First-principles data

According to PBE0@PBE, Hf3GeO8 [C2/m] has a computed smallest direct gap of 4.952 eV.

At the CHGNet 0.3.0 (machine-learned potential) level, LaBiAl2O6 [P3m1] (at 2.5 GPa) shows a volume of 13.4 Å³/atom.

At the DFT (LDA) level, VWO5 [I4mm] shows a volume of 15.9 Å³/atom.

According to EAM (force field), L10 NiFe [P4/mmm] (-1.5% biaxial strain in the (001) plane) has an energy relative to the unstrained cell of 2.145 meV/atom and a mean in-plane stress, positive in tension of -2.134 GPa.

At the DFT (r2SCAN) level, CrMoO6 [P4/mbm] shows a volume of 12.2 Å³/atom.

According to DFT (PBEsol), ZnMn4O8 [R-3m] has a density of states within about 0.4 eV of the Fermi level of 0.424 states/eV per atom, a spin polarisation near the Fermi level of -75.74 % and a largest spin moment on one atom of 2.449 μB.

According to DFT (PBEsol), PbSiAs2 [R3m] has a density of states within about 0.2 eV of the Fermi level of 0.474 states/eV per atom.

According to DFT (PBE), KAlHf2S5O [Amm2] has a density of 4.342 g/cm³, a mean distance to the nearest neighbour of 2.307 Å, a lattice constant a of 4.938 Å, a lattice constant b of 9.089 Å, a lattice constant c of 10.21 Å and a mean distance from the K site to its 10 nearest neighbours of 3.395 Å.

According to DFT (PBE), Cr3B4 [Immm] has a lattice constant a of 2.918 Å, a lattice constant b of 2.938 Å, a lattice constant c of 13.02 Å, a density of 5.928 g/cm³, a mean distance to the nearest neighbour of 1.925 Å and a shortest distance from Cr to its first shell of neighbours of 2.132 Å. Experimentally, Cr3B4 (Immm) has a = 2.949, b = 2.992 Å (powder, X-ray diffraction, on the paper's own axes) and a density of 5.763 g/cm³ (X-ray density).

At the rev-vdW-DF2 level, MgPbZnS3 [Imm2] shows a mean electron effective mass of 0.33 m_e.

At the DFT (PBE) level, Ga2PAs [P3m1] (at 3 GPa) shows a lowest optical phonon at the zone centre (negative if imaginary) of 60.82 cm⁻¹.

According to DFT (PBE), BaReO3 [Pm-3m] (+1.5% biaxial strain in the (111) plane) has a density of states within about 0.2 eV of the Fermi level of 0.625 states/eV per atom, an energy relative to the unstrained cell of 5.452 meV/atom and a mean in-plane stress, positive in tension of 4.401 GPa.

According to DFT (PBE), Ga3AlN4 [P3m1] has an elastic Debye temperature of 662.9 K.

According to B3LYP, MgGeTi2O6 [R3] has a computed band gap of 3.10 eV.

According to PET-OMAD-S (machine-learned potential), nitratine (NaNO3) [R-3c] has a volume of 12.5 Å³/atom. Measurements on it find a volume of 12.48 Å³/atom (293 K, diffraction).

At the DFT (r2SCAN) level, Sr2AlNbO6 [P4/mmm] (remark: doubtful) shows a hole mass (harmonic mean over directions) of 1.378 m_e.

According to MACE-MPA-0 (machine-learned potential), Mn3Fe3Ga2C2 [P-4m2] has an elastic constant C44 of 73.17 GPa.

At the AM05 level, Ni8GeSi3 [Imm2] (at 4 GPa) shows a density of states within about 0.4 eV of the Fermi level of 0.500 states/eV per atom.

At the MACE-MPA-0 (machine-learned potential) level, Bi2RuFeO6 [R3] (-1.6% biaxial strain in the (0001) plane) shows a volume of 12.8 Å³/atom.

At the DFT (PBE) level, Al8P7Sb [R3m] shows a computed band gap of 0.00 eV.

According to MACE-MPA-0 (machine-learned potential), TaZrC [P3m1] has a formation energy of -0.59 eV/atom.

According to PBE+D3(BJ), NaGaSeTe [P-6m2] (remark: doubtful) has a lattice constant a of 4.212 Å and a lattice constant c of 15.38 Å.

According to DFT (PBE), CdMnS2 [P3m1] (remark: not the ground state; without LO-TO splitting) has a highest zone-center phonon frequency of 291 cm-1.

At the DFT (PBEsol) level, LuOs2Si2 [I4/mmm] (+3% biaxial strain in the (100) plane, other dimensions held) shows a density of states within about 0.2 eV of the Fermi level of 0.622 states/eV per atom, an energy relative to the unstrained cell of 36.44 meV/atom and a mean in-plane stress, positive in tension of 11.25 GPa.